DFT results

1. Ge$_2$N$_4$Si (space group Cc), +1.2% shear strain between [100] and [010]: DFT-PBE calculated smallest direct gap 2.441 eV
2. GaInP$_2$ (space group R3m), +2% biaxial strain in the (0001) plane: r2SCAN+D4 calculated smallest direct gap 0.880 eV; vs expt.: unstrained Ga0.5In0.5P (alloy, F-43m): band gap 1.85 eV (direct)
3. Al$_2$B$_2$N$_3$P (space group Pmm2), at 2 GPa: HSE06@PBE calculated smallest direct gap 2.705 eV
4. BaSrHf2O6 (space group P4/mmm): HSE06@PBE calculated smallest direct gap 5.688 eV
5. beta-Y2Si2O7 (space group C2/m), +1% uniaxial strain along [001]: DFT-PBEsol calculated smallest direct gap 4.856 eV
6. rosiaite-type lead metaantimonate, +2.4% biaxial strain in the (10-10) plane, other dimensions held: DFT-PBEsol calculated smallest direct gap 2.332 eV
7. Ga$_2$InN$_3$ (space group P6$_3$mc): HSE06@PBE calculated smallest direct gap 1.489 eV
8. Ba2HgZnO4 (space group P2): DFT (LDA) calculated smallest direct gap 1.638 eV
9. Ga2AlAs3 (space group I-4m2), +3% biaxial strain in the (001) plane, other dimensions held: DFT-PBEsol (remark: doubtful: the gap is so narrow that the bands may be crossed or inverted) calculated smallest direct gap 0.099 eV
10. MgSO4 (space group Cmcm): HSE06@PBE calculated smallest direct gap 7.817 eV
11. Al$_3$As$_2$P (space group P3m1): DFT-PBE calculated smallest direct gap 2.010 eV
12. MoO$_6$W, 2D sheet, +3% biaxial strain in its plane: DFT-HSE06 calculated smallest direct gap 1.602 eV
13. sapphire (aluminium oxide): HSE06@PBE calculated smallest direct gap 7.690 eV; vs expt.: band gap 8.8 eV (α, 300 K)
14. tetragonal lead titanium oxide (space group P4mm), +1.6% uniaxial strain along [001], other dimensions held: GW (G0W0@PBE) calculated smallest direct gap 4.514 eV
15. GeSi$_2$ (space group Cm): DFT-PBE calculated smallest direct gap 0.614 eV
16. AlAsPTl (space group Pmm2), on the lattice of InAlPAs: PW91 (remark: doubtful: the gap is so narrow that the bands may be crossed or inverted) calculated smallest direct gap 0.140 eV
17. Hf$_2$S$_3$Se$_3$Ti (space group P3m1): r2SCAN0 calculated smallest direct gap 1.794 eV
18. TiO2 (space group P42/nmc), on the lattice of ZrO2: DFT-r2SCAN calculated smallest direct gap 2.327 eV; vs expt.: unstrained TiO2 (anatase, I41/amd): smallest direct gap 3.5 eV
19. K6TaNbSe16 (space group C2): HSE06@PBE calculated smallest direct gap 1.815 eV
20. K2NiF4-type strontium orthostannate (space group I4/mmm), +1% biaxial strain in the (001) plane: HSE06@PBE calculated smallest direct gap 4.753 eV; vs expt.: unstrained Sr2SnO4 (Cmce): optical gap 4.6 eV (roughly, at an unstated temperature, by optical absorption)
21. sodium antimonate (NaSbO$_3$) (space group R3c): DFT (LDA) calculated smallest direct gap 1.553 eV; vs expt.: NaSbO3 (ilmenite, R-3): band gap 3.6 eV
22. GeO$_4$Sn (space group P$\bar{4}$2$_1$m), +3.38% shear strain between [100] and [001]: DFT-PBEsol calculated smallest direct gap 0.946 eV
23. SiS2-type beryllium iodide: DFT-r2SCAN calculated smallest direct gap 4.441 eV
24. O$_8$PVY$_2$ (space group I$\bar{4}$m2): B3LYP calculated smallest direct gap 4.869 eV